{"compound": "Cs₄HFCl₂", "space_group": "Cmmm", "method": "DFT-PBE", "remark": "doubtful", "direction-averaged hole mass mh (harmonic mean) [mₑ]": 8.061}
{"compound": "Zn₂Ni₂SbAs", "space_group": "P4mm", "system": "-1% uniaxial strain parallel to [001]", "method": "PET-OMat-S (machine-learned potential)", "volume per atom [Å3/atom]": 15.2}
{"compound": "Sb2SeTe2", "space_group": "R3m", "system": "+2% uniaxial strain along [11-20]", "method": "r2SCAN+D3(BJ)", "energy difference ΔE with respect to the unstrained lattice [meV atom⁻¹]": 2.126, "σ_uniaxial (tensile > 0) [GPa]": 1.111}
{"compound": "VLiNaO₂", "space_group": "Cm", "system": "uniaxial strain ∥ [010]: +1.5%, transverse dimensions constant", "method": "DFT-PBE", "mean nearest-neighbour distance [angstrom]": 2.079, "minimum first-shell distance around Li [angstrom]": 1.978, "d_max from Li to its first coordination shell [angstrom]": 1.994}
{"compound": "mercury gallium telluride", "space_group": "I4̄", "method": "PET-OMat-S (machine-learned potential)", "volume per atom [Å3/atom]": 33.8}
{"compound": "Sc2Ti2O7", "space_group": "C2/m", "system": "+0.75% biaxial strain in the (010) plane", "method": "DFT-r2SCAN", "remark": "doubtful", "direction-averaged hole mass mh (harmonic mean) [mₑ]": 1.577}
{"compound": "alpha-elemental iron", "method": "DFT-r2SCAN", "magnetic moment per atom [μB/atom]": 2.65, "expt.": "saturation moment per atom = 2.22 μB (magnetization)"}
{"compound": "ZnMgO₂", "space_group": "R3̄m", "system": "-4.5% (0001) biaxial strain, out-of-plane dimension fixed", "method": "DFT-PBEsol", "energy difference ΔE with respect to the unstrained lattice [meV atom⁻¹]": 57.76, "mean in-plane stress σ∥ (positive = tensile) [GPa]": -23.40}
{"compound": "AlTi₆SiC₄", "space_group": "P6̄m2", "system": "+3% (0001) biaxial strain, out-of-plane dimension fixed", "method": "DFT-PBEsol", "energy difference ΔE with respect to the unstrained lattice [meV atom⁻¹]": 29.46, "mean in-plane stress σ∥ (positive = tensile) [GPa]": 12.29}
{"compound": "TiSSe", "space_group": "P3m1", "method": "r2SCAN+rVV10", "electronic density of states near the Fermi level (within about 0.2 eV) [states/eV per atom]": 0.185, "⟨vF⟩ [10⁵ m/s]": 3.576}
{"compound": "InScN₂", "space_group": "Cm", "system": "-2.25% uniaxial strain parallel to [010]", "method": "PET-MAD-S 1.6+D3(BJ) (machine-learned potential)", "energy difference ΔE with respect to the unstrained lattice [meV atom⁻¹]": 6.817, "σ_uniaxial (tensile > 0) [GPa]": -8.288}
{"compound": "titanium disulphide", "system": "two-dimensional crystal, lattice parameters set to HfS₂ values", "method": "rSCAN", "electron affinity (EA) [eV]": 5.83}
{"compound": "α-quartz SiO2", "space_group": "P3221", "method": "DFT (LDA)", "remark": "without LO-TO splitting", "highest optical phonon frequency at Γ [cm-1]": 1144, "expt.": "highest zone-centre phonon = 1157 cm⁻¹ (1.5 K, infrared reflectivity fit)"}
{"compound": "SrAl6HfO12", "space_group": "C2", "system": "+1.5% biaxial strain in the (001) plane", "method": "HSE06@PBE", "theoretical VBM–CBM gap [eV]": 5.11}
{"compound": "GeS", "system": "sheet, -2.4% biaxial strain in its plane", "method": "GLLB-SC", "electron band mass [mₑ]": 0.35}
{"compound": "BiRuO3", "space_group": "R3c", "system": "-3.6% biaxial strain in the (0001) plane", "method": "DFT-PBE", "strain perpendicular to the (0001) plane [%]": 10.17}
{"compound": "In₂Sc₅N₇", "space_group": "I4/mmm", "system": "+1.5% uniaxial strain parallel to [001]", "method": "DFT-PBE", "energy difference ΔE with respect to the unstrained lattice [meV atom⁻¹]": 1.899, "σ_uniaxial (tensile > 0) [GPa]": 3.443}
{"compound": "Sn₂NiPt", "space_group": "P3̄m1", "method": "vdW-DF", "volume per atom [Å3/atom]": 20.4}
{"compound": "IrHf₂VO₈", "space_group": "Imm2", "system": "P = 10 GPa", "method": "DFT-PBEsol", "volume per atom [Å3/atom]": 10.8}
{"compound": "Mo₂W", "space_group": "Fmmm", "system": "+1% uniaxial strain parallel to [010]", "method": "DFT-PBE", "volume per atom [Å3/atom]": 16.0}
{"compound": "δ-Al₃Pd₂", "method": "DFT-PBEsol", "crystallographic density Dx [g cm⁻³]": 6.183, "mean nearest-neighbour distance [angstrom]": 2.532, "cell parameter a [angstrom]": 4.200, "c lattice constant [angstrom]": 5.164, "mean radius of the first coordination shell around the aluminum site [angstrom]": 2.743, "expt.": "density = 6.132 g/cm³ (X-ray), a = 4.21, c = 5.15 Å"}
{"compound": "beta-tritin tetranitride", "space_group": "P6₃/m", "method": "PET-MAD-S 1.6 (machine-learned potential)", "wavenumber of the lowest-lying optical phonon at the Brillouin zone centre (negative if imaginary) [cm-1]": 41.96}
{"compound": "ZrAsBr", "system": "two-dimensional crystal, in-plane uniaxial ε = -1.2%, ⊥ shortest lattice translation", "method": "DFT (LDA)", "energy difference ΔE with respect to the unstrained lattice [meV atom⁻¹]": 1.065, "uniaxial stress (tension positive) [N/m]": -0.667}
{"compound": "GaBP₂", "space_group": "P4̄m2", "system": "P = 10 GPa", "method": "PET-OMat-S (machine-learned potential)", "volume per atom [Å3/atom]": 14.7}